Simulation summary

Cu3HgI3 [C2/m] / r²SCAN+rVV10 / volume 30.3 Å³/atom
rock-salt RbF [Fm-3m] / r²SCAN0 / volume 22.1 Å³/atom; vs lab value: volume 22.43 Å³/atom (diffraction)